Calculated properties

* VNiGa<sub>2</sub> in P4/mmm: DFT (r2SCAN) mean atomic volume 13.0 A^3/atom
* Y<sub>3</sub>AlS in Pnma: r²SCAN+rVV10 mean atomic volume 25.2 A^3/atom
* Cs<sub>2</sub>MnGeCl<sub>6</sub> in Fm-3m: r²SCAN+U+rVV10 mean atomic volume 27.6 A^3/atom
* TbOs<sub>2</sub>Si<sub>2</sub> in I4/mmm: DFT (r2SCAN) mean atomic volume 16.7 A^3/atom [experiment: volume 16.62 Å³/atom (diffraction)]
* K<sub>3</sub>MgCd<sub>2</sub>Cl<sub>9</sub> in P-3m1: r²SCAN+rVV10 mean atomic volume 26.3 A^3/atom
* C<sub>13</sub>H<sub>12</sub>BrN<sub>3</sub>O<sub>4</sub> in Cc: r²SCAN+rVV10 mean atomic volume 10.2 A^3/atom
* Ca3BiMn4O12 in Pm: r²SCAN+U mean atomic volume 10.8 A^3/atom
* C<sub>7</sub>H<sub>14</sub>ClNS<sub>2</sub>Sn in P-1: r²SCAN+rVV10 mean atomic volume 10.9 A^3/atom